DFT results

pyrite-type palladium pernitride, Sn replacing Pd (Sn$_{Pd}$), 1 in every 16 substituted
functional: PBEsol
remark: doubtful: it includes the strain energy of another functional's geometry
substitution energy: 0.55 eV

tetragonal silver gallium sulfide, Pt replacing Ag (Pt$_{Ag}$), x_Pt = 25%
functional: r2SCAN
calculated widest gap near the Fermi level: 0.231 eV
calculated gap between filled and empty levels: 0.231 eV
lab value: undoped AgGaS2 (chalcopyrite, I-42d): band gap = 2.75 eV

LaLuCu$_{2}$O$_{5}$ (Cm)
functional: r2SCAN
energy of formation: -2.39 eV/atom

ScSe$_{2}$ (C2/m), (001) facet, d$_{slab}$ = 20.9 Å
functional: PET-OMat-S (machine-learned potential)
surface energy: 0.27 J/m2

Cs4HClBr2 (P2/m), Te substituting for Cl, 1 in 4
functional: PBEsol
substitution energy: 3.66 eV

cadmium indate (I4$_{1}$/amd), Pd replacing In (Pd$_{In}$), 1 in every 8 substituted
functional: PBEsol
remark: doubtful
substitution energy: 3.46 eV

CsLaSTe (R3m), (11-20) facet, d$_{slab}$ = 6.7 Å
functional: r2SCAN
electron affinity: 2.20 eV

InSiTe$_{3}$ (C2/m), free-standing 2D crystal, 2-layer
functional: HSE06+D3
mean distance to the nearest neighbour: 2.561 Å
height between the outermost atoms: 11.16 Å
mean spacing of the layers: 7.388 Å

Ca$_{2}$Mg$_{3}$La (P4/mmm), (110) facet, d$_{slab}$ = 11.0 Å
functional: LDA
remark: doubtful: it includes the strain energy of another functional's geometry
surface energy: 0.72 J/m2

RbTbS$_{2}$ (R-3m)
functional: PBEsol
lattice constant a: 4.039 Å
lattice constant c: 22.64 Å
lab value: a = 4.08, c = 22.874 Å (293 K, diffraction)

Zr$_{2}$ZnAl (Amm2), (010) facet, d$_{slab}$ = 5.0 Å
functional: r2SCAN
calculated band gap: 0.00 eV

Mo$_{2}$VReTe$_{8}$ (Pmm2)
functional: HSE06
remark: doubtful
largest spin moment on one atom: 1.676 μB

Hf2BN (Cmcm)
functional: r2SCAN
lattice constant a: 3.336 Å
lattice constant b: 18.52 Å
lattice constant c: 3.179 Å

Hf$_{2}$Zr$_{2}$SnS$_{10}$ (C2/m), free-standing 2D crystal, 1-layer slab
functional: HISS
mean electron mass: 0.45 m_e

CaZnSn (F-43m), neutral Zn-site vacancy (V$_{Zn}$), 24-atom cell, chemical potentials of the pure elements
functional: HSE06
remark: doubtful: it includes the strain energy of another functional's geometry
defect formation energy: 0.47 eV

Fe$_{6}$CoPt (I4/mmm)
functional: PBEsol
density of states within about 0.4 eV of the Fermi level: 0.765 states/eV per atom
spin polarisation near the Fermi level: -36.17 %
largest spin moment on one atom: 2.752 μB

IrAu$_{8}$ (I4/mmm), (110) facet, d$_{slab}$ = 6.1 Å
functional: BEEF-vdW
density of states within about 0.2 eV of the Fermi level: 0.595 states/eV per atom

ThCuPO (P4/nmm), (100) facet, d$_{slab}$ = 7.7 Å
functional: HSEsol
electron affinity: 2.99 eV

Sc$_{8}$AgGa$_{2}$ (C2/m)
functional: PBEsol
lattice constant a: 16.45 Å
lattice constant b: 4.612 Å
lattice constant c: 6.350 Å
density: 4.311 g/cm³
mean distance to the nearest neighbour: 2.805 Å
β of the conventional cell: 103.9 °

Ti$_{2}$Si$_{3}$ (P6$_{3}$/mmc), neutral Ti-site vacancy (V$_{Ti}$), Si-rich environment, 40 atoms per supercell
functional: r2SCAN+rVV10
defect formation energy: 2.29 eV

Y$_{2}$Ge$_{3}$ (Immm), (001) facet, d$_{slab}$ = 12.5 Å
functional: BEEF-vdW
remark: doubtful: it includes the strain energy of another functional's geometry
surface energy: 1.71 J/m2

CrPd$_{14}$Te (P4/mmm)
functional: PBEsol+DMFT
largest lasting moment of a d shell in the paramagnet: 4.407 μB
largest instantaneous moment of a d shell: 4.482 μB

Li$_{2}$CdSb (Fm-3m), (110) facet, d$_{slab}$ = 7.1 Å
functional: LDA
density of states within about 0.2 eV of the Fermi level: 0.301 states/eV per atom

Sr4ZnIn, (110) film, about 8 Å thick
functional: HSE06
calculated band gap: 0.00 eV